{"compound": "Mg9LaY2", "space_group": "C2/m, no. 12", "system": "neutral magnesium vacancy (site 1 of 3), 36-atom supercell, elemental reference states", "method": "hybrid DFT (HSE06)", "remark": "doubtful: it includes the strain energy of another functional's geometry", "defect formation energy [eV]": 1.53}
{"compound": "Mo3S3Se2Te", "space_group": "P1, no. 1", "system": "neutral oxygen in an interstitial position, supercell size: 36 atoms", "method": "HISS", "calculated widest gap near the Fermi level [eV]": 1.429, "calculated gap between filled and empty levels [eV]": 1.429}
{"compound": "Mn5Co6Si(001) slab", "space_group": "Immm, no. 71", "system": "11.9-Å-thick slab", "method": "hybrid DFT (HSE06)", "remark": "doubtful: it includes the strain energy of another functional's geometry", "surface energy [J/m2]": 1.98}
{"compound": "In8Te3Se4S", "space_group": "P3m1, no. 156", "system": "neutral indium vacancy (site 3 of 8), supercell size: 48 atoms", "method": "mBEEF", "remark": "doubtful: the moment doesn't fit the electron count, so bands are partly filled on this k-mesh", "net spin moment of the cell [μB]": 0.556, "largest spin moment on one atom [μB]": 0.044}
{"compound": "PbAt2", "space_group": "R-3m, no. 166", "system": "nanosheet, 2 layers thick", "method": "hybrid DFT (HSE06)", "calculated smallest direct gap [eV]": 2.575, "hole mass (harmonic mean over directions) [m_e]": 1.117}
{"compound": "Sn3Si5Ge8", "space_group": "R3m", "system": "neutral Si-on-Ge antisite (site 7 of 8), 48-atom cell", "method": "DFT (r2SCAN)", "density of states within about 0.4 eV of the Fermi level [states/eV per atom]": 0.050}
{"compound": "InGaAl2P4", "space_group": "P2221, no. 17", "system": "silicon incorporated on the phosphorus sublattice (next to 4 Al), sublattice concentration 1/16", "method": "vdW-DF2", "remark": "doubtful", "net spin moment of the cell [μB]": 0.217, "largest spin moment on one atom [μB]": 0.037}
{"compound": "In3Te2", "system": "(11-20) thin film, approximately 9 Å thick, with Ga on the outermost In sites", "method": "DFT (r2SCAN)", "work function [eV]": 4.40}
{"compound": "BaCu2Te2(010) slab", "space_group": "Pnma, no. 62", "system": "4.4-Å-thick slab", "method": "hybrid DFT (HSE06)", "calculated band gap [eV]": 2.08}
{"compound": "ScAg4", "space_group": "I4/m", "system": "(110) surface, 9.2 Å film", "method": "DFT-PBEsol", "surface energy [J/m2]": 1.46}
{"compound": "In4N2PAs", "space_group": "P-42m, no. 111", "system": "neutral arsenic vacancy, 32-atom supercell, elemental reference states", "method": "OFR2", "remark": "doubtful: it includes the strain energy of another functional's geometry", "defect formation energy [eV]": 0.87}
{"compound": "LaPd", "space_group": "Pnma, no. 62", "system": "silver incorporated on the palladium sublattice, sublattice concentration 1/16", "method": "optPBE-vdW", "remark": "doubtful: it includes the strain energy of another functional's geometry", "substitution energy [eV]": 1.14}
{"compound": "Fe5Rh", "space_group": "P-3m1, no. 164", "system": "neutral rhodium vacancy, supercell size: 36 atoms", "method": "DFT-PBEsol", "density of states within about 0.4 eV of the Fermi level [states/eV per atom]": 0.912, "spin polarisation near the Fermi level [%]": 4.53, "largest spin moment on one atom [μB]": 2.656}
{"compound": "MgSc2Hf", "space_group": "R-3m", "system": "(10-10) surface, 3.7 Å film", "method": "hybrid DFT (HSE06)", "remark": "doubtful: it includes the strain energy of another functional's geometry", "surface energy [J/m2]": 1.27}
{"compound": "InGa3N4", "space_group": "P-4m2", "method": "hybrid DFT (HSE06)", "calculated widest gap near the Fermi level [eV]": 2.030, "calculated gap between filled and empty levels [eV]": 2.030, "experimental value": "In0.25Ga0.75N (alloy, wurtzite, P63mc): band gap 2.71 eV (film, spectroscopic ellipsometry)"}
{"compound": "ScMn2Al4", "space_group": "I4/mmm, no. 139", "method": "DFT (r2SCAN)", "remark": "doubtful", "volume [Å³/atom]": 15.6}
{"compound": "BaMg2Si2", "space_group": "I4/mmm, no. 139", "method": "DFT-PBEsol", "density of states within about 0.4 eV of the Fermi level [states/eV per atom]": 0.331}
{"compound": "Nb11Mo", "space_group": "Cmmm, no. 65", "method": "PET-OMAD-S (machine-learned potential)", "energy of formation [eV/atom]": -0.02}
{"compound": "YGaSe2", "space_group": "R-3m", "system": "(11-20) surface, 6.0 Å film", "method": "hybrid DFT (HSE06)", "surface energy [J/m2]": 0.74}
{"compound": "B1 cadmium monoxide", "system": "copper incorporated on the cadmium sublattice, sublattice concentration 1/16", "method": "hybrid DFT (HSE06)", "net spin moment of the cell [μB]": 1, "largest spin moment on one atom [μB]": 0.741}
{"compound": "HfTa3V4C8", "space_group": "Pm, no. 6", "system": "neutral antisite hafnium on the tantalum sublattice (site 1 of 3), 32-atom supercell, elemental reference states", "method": "DFT-PBEsol", "defect formation energy [eV]": -0.48}
{"compound": "Ta2NbC3", "space_group": "P-3m1", "method": "DFT (r2SCAN)", "lattice constant a [Å]": 3.159, "lattice constant c [Å]": 15.49}
{"compound": "Cs4TlCl5(110) slab", "space_group": "I4, no. 79", "system": "7.6-Å-thick slab", "method": "DFT-PBEsol", "surface energy [J/m2]": 0.16}
{"compound": "Rb2NaRhBr6", "space_group": "P-3m1", "system": "(10-10) surface, 12.7 Å film", "method": "hybrid DFT (HSE06)", "electron affinity [eV]": 3.21}
{"compound": "Sr2ScNbO6", "space_group": "P21/c", "system": "(010) surface, 5.7 Å film", "method": "DFT (r2SCAN)", "ionization energy [eV]": 5.08}
{"compound": "In4GaP4As", "space_group": "I-4m2, no. 119", "method": "DFT-PBEsol", "calculated band gap [eV]": 0.42}
{"compound": "LaCuO3(010) slab", "space_group": "Pbcm, no. 57", "system": "12.6-Å-thick slab", "method": "DFT (r2SCAN)", "ionization energy [eV]": 4.86}
{"compound": "ScZrFeSiGe", "space_group": "Cm, no. 8", "method": "DFT (LDA)", "density of states within about 0.4 eV of the Fermi level [states/eV per atom]": 0.724}
{"compound": "D022 vanadium trialuminide", "method": "PBEsol+DMFT", "largest lasting moment of a d shell in the paramagnet [μB]": 0.157, "largest instantaneous moment of a d shell [μB]": 1.845}
{"compound": "TiV2Mo(110) slab", "space_group": "Fm-3m, no. 225", "system": "8.6-Å-thick slab", "method": "DFT (r2SCAN)", "work function [eV]": 4.55}
{"compound": "cinnabar (HgS)", "space_group": "P3221", "system": "Mo substituting for Hg, 1 in 12", "method": "DFT (r2SCAN)", "remark": "doubtful: the moment doesn't fit the electron count, so bands are partly filled on this k-mesh", "net spin moment of the cell [μB]": 2.222, "largest spin moment on one atom [μB]": 1.815}
{"compound": "BaSi4O9", "space_group": "P-6c2", "method": "SevenNet-l3i5 (machine-learned potential)", "energy of formation [eV/atom]": -2.84}